{"formula": "MgMnO3", "sg": "R3c", "xc": "DFT-HSE06", "largest local moment [μ_B]": 2.60, "net magnetization [T]": 0.75, "FM stabilisation energy against the most favourable competing order [meV per magnetic atom]": 4, "experiment": "MgMnO3 (R-3): ordered moment = 2.527 μB (for Mn, 3 K, powder neutron diffraction)"}
{"formula": "IIn32P31", "sg": "P-43m", "xc": "r2SCAN+rVV10", "density [g/cc]": 4.75, "formation energy with respect to competing phases [meV per atom]": 48, "atomisation energy per atom [eV per atom]": 3.37, "density of states at the Fermi level [per eV per atom]": 0.17}
{"formula": "Ag23As7HgO32S", "sg": "P1", "case": "without spin polarization", "xc": "DFT-HSE06", "mean atomic volume [Å3/atom]": 15.1}
{"formula": "Cs12Ag5BiCuTa5Te24", "sg": "F222", "case": "(011) surface", "xc": "r2SCAN+rVV10", "surface energy γ [J/m2]": 0.24}
{"formula": "α-SeSn", "sg": "Pnma", "case": "without spin polarization", "xc": "r2SCAN+rVV10", "density [g/cc]": 6.04, "atomisation energy per atom [eV per atom]": 3.56, "experiment": "SeSn (Pnma): cohesive energy = 619 kJ/mol (heats of formation); SeSn (orthorhombic, Pnma): density = 6.18 g/cm³"}
{"formula": "Ba2O5Sc2", "sg": "Ima2", "xc": "PBE0", "total magnetic moment per atom [μ_B/atom]": 0.00}
{"formula": "As4Mg9Te5Zn2", "sg": "R-3m", "xc": "r2SCAN+rVV10", "shear modulus G [GPa]": 30, "elastic modulus [GPa]": 78}
{"formula": "AlC3Ta2Ti2", "sg": "P63mc", "xc": "DFT-r2SCAN", "mean atomic volume [Å3/atom]": 12.3}
{"formula": "AcCo2Si2", "sg": "Pnma", "case": "(001) surface, no spin", "xc": "DFT-r2SCAN", "surface energy γ [J/m2]": 1.10}
{"formula": "Sc17Ti4Ta4C21", "sg": "P-1", "xc": "DFT-r2SCAN", "remark": "the magnetic order is undecided", "largest local moment [μ_B]": 0.06, "net magnetization [T]": 0.06, "absolute value of the spin polarization at EF [%]": 99}
{"formula": "wurtzite-stannite Cu2GeMnSe4", "xc": "DFT-HSE06", "total magnetic moment per atom [μ_B/atom]": 0.00}
{"formula": "L11 NiCu", "sg": "R-3m", "case": "(01-12) surface", "xc": "DFT-r2SCAN", "H adsorption energy (r2SCAN) [eV]": -0.66, "N adsorption energy (r2SCAN) [eV]": -0.07, "hydrogen adsorption energy minus nitrogen adsorption energy with the r2SCAN meta-GGA functional [eV]": -0.59}
{"formula": "S26TaTi6V7", "sg": "P-3", "xc": "DFT-r2SCAN", "formation enthalpy [eV per atom]": -1.28}
{"formula": "(01-11)-oriented Hf4N surface", "sg": "P-3m1", "xc": "DFT-r2SCAN", "work function [eV]": 3.74}
{"formula": "BaPtSi", "sg": "Cmce", "xc": "DFT-r2SCAN", "density [g/cc]": 7.46, "formation energy with respect to competing phases [meV per atom]": 68, "atomisation energy per atom [eV per atom]": 5.14, "density of states at the Fermi level [per eV per atom]": 0.71}
{"formula": "La10NaORh4Ru6Si8", "sg": "Amm2", "xc": "DFT-r2SCAN", "mean atomic volume [Å3/atom]": 22.2}